Simulation summary

orthorhombic Cd$_2$MgSSe$_2$ [Imm2]
functional: r²SCAN
bulk modulus: 54 GPa

hexagonal tantalum monocarbide [P6$_3$/mmc], initially NiAs-type
functional: r²SCAN
bulk modulus: 309 GPa
expt.: TaC (Fm-3m): bulk modulus = 330 GPa (298 K, isothermal)

cubic CoTa [Pm-3m]
functional: r²SCAN
remark: not the ground state
bulk modulus: 220 GPa

EuNi [Cmcm]
functional: PET-OMat-S (machine-learned potential)
bulk modulus: 44 GPa

monoclinic GeNi$_2$Pd$_2$Sn [C2/m]
functional: PBEsol
bulk modulus: 163 GPa

trigonal H$_2$SSr$_2$ [P-3m1]
functional: PBEsol
bulk modulus: 45 GPa

cubic CdCu$_4$Y [F-43m]
functional: r²SCAN
bulk modulus: 113 GPa

tetragonal silver gallium telluride [P-4m2]
functional: vdW-DF3-opt2
bulk modulus: 45 GPa
expt.: AgGaTe2 (I-42d): bulk modulus = 41.2 GPa (by x-ray diffraction under pressure, on a powder)

tetragonal Li$_3$Ti$_5$ [P4/mmm]
functional: PBEsol
bulk modulus: 46 GPa

cubic In$_3$Lu [Pm-3m]
functional: PBEsol
bulk modulus: 63 GPa

monoclinic C$_3$Ru$_2$Ta$_2$ [C2/m]
functional: r²SCAN
bulk modulus: 251 GPa

tetragonal Co$_2$CuNb$_3$ [P4/mmm]
functional: PBEsol
bulk modulus: 205 GPa

cubic KRbSeZn [F-43m]
functional: r²SCAN
bulk modulus: 18 GPa

tetragonal Fe$_4$Ni [I4/m]
functional: SevenNet-l3i5 (machine-learned potential)
bulk modulus: 111 GPa
expt.: Fe0.8Ni0.2 (alloy, ε (hcp), P63/mmc): bulk modulus = 171.8 GPa (high-pressure phase, extrapolated to zero pressure, diamond-anvil XRD)

VW4Si3 [I4/mcm]
functional: PET-OMAD-S (machine-learned potential)
bulk modulus: 254 GPa

trigonal Cl$_6$KYZn [P312]
functional: BEEF-vdW
bulk modulus: 20 GPa

tetragonal AgSc$_4$Zr [P4/mmm]
functional: MACE-MPA-0 (machine-learned potential)
bulk modulus: 52 GPa

cubic niobium monocarbide [F-43m]
functional: r²SCAN
bulk modulus: 216 GPa
expt.: NbC (Fm-3m): bulk modulus = 320 GPa (298 K, isothermal)

trigonal MgS$_3$Sr$_2$ [P-3m1]
functional: WC
bulk modulus: 59 GPa

tetragonal Co$_2$Fe$_5$Ni [I4/mmm]
functional: PET-OMat-S (machine-learned potential)
bulk modulus: 169 GPa

rhombohedral GeNaP [R3m]
functional: PBEsol
bulk modulus: 43 GPa

rhombohedral Bi$_4$STe$_2$ [R-3m], cell parameters taken from Sb$_4$Te$_2$S
functional: r2SCAN+D3(BJ)
bulk modulus: 51 GPa

kesterite-type CZGS
functional: r²SCAN
bulk modulus: 83 GPa

Sr3Mg2P4 [C2/m]
functional: MACE-MPA-0 (machine-learned potential)
bulk modulus: 50 GPa

monoclinic InScSe$_4$Tl$_2$ [P2/m]
functional: r²SCAN
bulk modulus: 46 GPa

L12 Pd$_3$Ti
functional: BLYP
bulk modulus: 154 GPa

tetragonal NSc$_2$Te [P4/mmm]
functional: r²SCAN
bulk modulus: 99 GPa

In5P3As2 [C2]
functional: PBEsol
bulk modulus: 62 GPa

cubic PbPd$_7$ [Fm-3m]
functional: PET-OMat-S (machine-learned potential)
bulk modulus: 142 GPa

trigonal AsGa$_6$P$_2$Sb$_3$ [P3m1], cell parameters taken from Al$_6$P$_2$AsSb$_3$
functional: SevenNet-l3i5 (machine-learned potential)
bulk modulus: 48 GPa

tetragonal AlN$_2$OTa [P4mm], P = 10 GPa
functional: MACE-MPA-0 (machine-learned potential)
remark: doubtful: it relaxed to a cell whose proportions differ from the given one's by over 8%
bulk modulus: 198 GPa

cubic Cu$_7$Sb [Fm-3m]
functional: PBEsol
bulk modulus: 142 GPa